DFT results

1. TlSe-type InGaTe$_2$: HSE06 computed band-gap energy 0.22 eV
2. Zr$_3$C$_2$N in P$\bar{3}$m1, no. 164: r²SCAN computed band-gap energy 0.00 eV
3. Ca$_5$Tm$_{10}$H$_4$O$_{10}$F$_{16}$ in P$\bar{3}$m1, no. 164: HSE06 (remark: 4f levels left out) computed band-gap energy 5.00 eV
4. ZnBe$_4$Te$_5$ in R3m, no. 160: HSE06 computed band-gap energy 2.30 eV
5. ReMn2 in P63/mmc: r²SCAN computed band-gap energy 0.00 eV
6. WAlC$_2$ in P6$_3$/mmc, no. 194: r²SCAN computed band-gap energy 0.00 eV
7. ScNbO$_4$ in I4$_1$/a, no. 88: HSE06 computed band-gap energy 3.63 eV [experiment: ScNbO4 (P2/c): optical gap 4.8 eV (from a fit with excitons, not a Tauc plot, at room temperature, by diffuse reflectance, on a powder)]
8. wurtsalt ZnZrN$_2$: DD-RSH-CAM with spin-orbit coupling computed band-gap energy 3.38 eV
9. Ag$_3$Ge$_5$As$_6$ in I$\bar{4}$3m, no. 217: HSE06 computed band-gap energy 0.94 eV
10. Cu$_3$BS$_4$ in P$\bar{4}$3m, no. 215: r²SCAN computed band-gap energy 0.00 eV
11. BaLaLuTiO$_6$ in Pc, no. 7: HSE06 computed band-gap energy 4.63 eV
12. InGeAsS in P63mc: HSE06 computed band-gap energy 1.24 eV
13. CuBe$_3$GaO$_5$ in P3m1, no. 156: HSE06 computed band-gap energy 3.06 eV
14. ZnTeO$_3$ in Pbca, no. 61: HSE06 computed band-gap energy 4.84 eV
15. FeSe2 in Pa-3: HSE06 computed band-gap energy 1.58 eV [experiment: FeSe2 (orthorhombic, Pnnm): band gap 1.0 eV]
16. Rh$_8$Zn$_3$Si$_5$ in R3, no. 146: r²SCAN computed band-gap energy 0.00 eV
17. HgSb$_2$ in Pna2$_1$, no. 33: r²SCAN computed band-gap energy 0.33 eV
18. In2SnTe2Se2 in P-3m1: HSE06 computed band-gap energy 0.68 eV
19. SrIn$_2$Se$_2$S$_2$ in F222, no. 22: HSE06 computed band-gap energy 2.90 eV
20. K$_6$Mg$_3$As$_4$S$_{12}$ in I$\bar{4}$3d, no. 220: HSE06 computed band-gap energy 3.10 eV
21. LaY$_3$Rh$_3$PtSbTe$_3$ in Amm2, no. 38: r²SCAN computed band-gap energy 0.52 eV
22. Ba$_3$PbMn$_3$O$_{10}$ in Cmc2$_1$, no. 36: r²SCAN computed band-gap energy 2.18 eV
23. GeO2 in C2/m: B3LYP computed band-gap energy 4.93 eV [experiment: GeO2 (rutile, P42/mnm): band gap 4.68 eV]
24. MgGeN$_2$ in I$\bar{4}$2d, no. 122: evGW0 computed band-gap energy 4.61 eV [experiment: MgGeN2 (Pna21): band gap 4.28 eV (film, optical transmittance)]
25. Sc$_2$SeS$_2$ in Immm, no. 71: G0W0 with spin-orbit coupling computed band-gap energy 2.48 eV
26. MgSnAs$_2$ in P$\bar{4}$m2, no. 115: r²SCAN+rVV10 computed band-gap energy 0.35 eV
27. Cr$_3$MoO$_6$ in R3, no. 146: HSE06 computed band-gap energy 2.52 eV
28. LaCoTeO$_6$ in P6$_3$22, no. 182: r²SCAN computed band-gap energy 2.34 eV
29. CuGaGeSiAs$_4$ in I$\bar{4}$, no. 82: HSE06 computed band-gap energy 1.09 eV
30. CoAl3O6 in R3: HSE06 computed band-gap energy 4.79 eV
31. NaNbO$_3$ in R$\bar{3}$c, no. 167: r²SCANh computed band-gap energy 5.39 eV [experiment: NaNbO3 (Pbcm): band gap 3.4 eV (photoconductivity)]
32. Co4Si3O12 in I-42d: HSE06 computed band-gap energy 3.87 eV